DFT results

| formula | symmetry | case | theory | remark | calculated band gap [eV] | experiment |
|---|---|---|---|---|---|---|
| LaZrAs | P4/nmm | - | MS-PBEl | - | 0.00 | - |
| Bi1 In2 O8 P1 | Immm, No. 71 | - | hybrid DFT (HSE06) | - | 1.13 | - |
| MgB2C2 | Pnnm | - | WC | - | 1.22 | - |
| Au1 Cl6 In1 Li2 | R3, No. 146 | - | hybrid DFT (HSE06) | - | 3.35 | - |
| Al1 Bi1 Ga1 P1 | Cc, No. 9 | - | MS2 | - | 0.94 | - |
| In2 Li1 Sb1 Te2 | I-4m2, No. 119 | -0.75% isotropic strain within the (110) plane | RS-DDH | - | 1.07 | - |
| C1 Hf1 N2 Ti6 Zr2 | Cm, No. 8 | - | DFT (LDA) | - | 0.00 | - |
| löllingite-type RuAs2 | - | uniaxially strained by +2% along [001] | hybrid DFT (HSE06) | - | 0.90 | unstrained RuAs2 (Pnnm): band gap 0.8 eV |
| Ti2GeSi2 | Immm | on the lattice of Ti2PtSi2 | LAK | - | 0.00 | - |
| zinc-blende ZnS | F-43m | +0.5% biaxial strain in the (111) plane | hybrid DFT (HSE06) | - | 3.33 | unstrained ZnS (β, F-43m): band gap 3.6 eV (0 K) |
| As1 Br1 Te1 | P3m1, No. 156 | using the TeAsCl cell parameters | DFT (r2SCAN) | - | 1.05 | - |
| W5Ru3 | Pm | on the lattice of W5Mo3 | DFT (PBEsol) | - | 0.00 | - |
| orthorhombic NiGe | Pnma | +2% uniaxial strain along [001] | HSEsol | - | 0.00 | - |
| alpha-N | Pa-3, No. 205 | - | PBEsol+D3 | - | 7.14 | N2 (Pa-3): optical gap 8.5 eV (film, 6 K, VUV absorption) |
| Ag1 Au1 Ba2 Sb2 | Pc, No. 7 | ε = +1% along [100], all other strain components zero | r2SCAN+SOC | doubtful: the gap is so narrow that the bands may be crossed or inverted | 0.02 | - |
| In2 Y1 Zn1 | P4/mmm, No. 123 | - | hybrid DFT (HSE06) | - | 0.00 | - |
| Ti2Ni2GeSi | R3m | - | TM | - | 0.66 | - |
| Al5 Si1 | P-62m, No. 189 | - | DFT (PBEsol) | - | 0.00 | - |
| La1 P1 Ru1 | P4/nmm, No. 129 | - | HISS | - | 0.00 | - |
| C1 Si5 | P-6m2, No. 187 | uniaxially strained by -3% along [1-100] | DFT (PBEsol) | - | 0.00 | - |
| wurtzite HgS | - | - | hybrid DFT (HSE06) | - | 0.30 | HgS (red HgS, P3121): band gap 2.1 eV |
| Au3 Mg2 Sb1 | P-3m1, No. 164 | using the Mg2Ir3Sb cell parameters | hybrid DFT (HSE06) | - | 0.00 | - |
| chalcopyrite CdSiP2 | - | +2% equibiaxial strain in (100), other strain components zero | r2SCAN0 | - | 2.92 | unstrained CdSiP2 (chalcopyrite, I-42d): band gap 2.21 eV |
| Al3 As1 P2 | I-4m2, No. 119 | - | GW (G₀W₀@PBE) | - | 2.24 | - |
| Au2 Mo1 | Fd-3m, No. 227 | - | hybrid DFT (HSE06) | - | 0.00 | - |
| C3 Ta1 Ti2 | P4/nmm, No. 129 | - | DFT (PBEsol) | - | 0.00 | - |
| Cu2 Ni1 | C2/m, No. 12 | using the PtCu2 cell parameters | hybrid DFT (HSE06) | - | 0.00 | - |
| Hf3 S2 Se2 Te2 | P3m1, No. 156 | - | TM | - | 0.00 | - |
| Cd2 O6 Sb1 Y1 | R3, No. 146 | sheared by +0.75% between the [0001] and [11-20] axes | hybrid DFT (HSE06) | - | 3.53 | - |
| I2 Pb1 | Pnma, No. 62 | - | DFT (PBEsol) | - | 2.17 | I2 Pb1 (hexagonal, P-3m1): band gap 2.3 eV (300 K, direct) |
| Ge2 Pd5 Si3 | P4/mmm, No. 123 | using the Ru5Ge2Si3 cell parameters | rev-vdW-DF2 | - | 0.00 | - |
| Hf2 Pt1 S6 | P-3m1, No. 164 | uniaxially strained by -1% along [11-20] | GLLB-SC | - | 1.67 | - |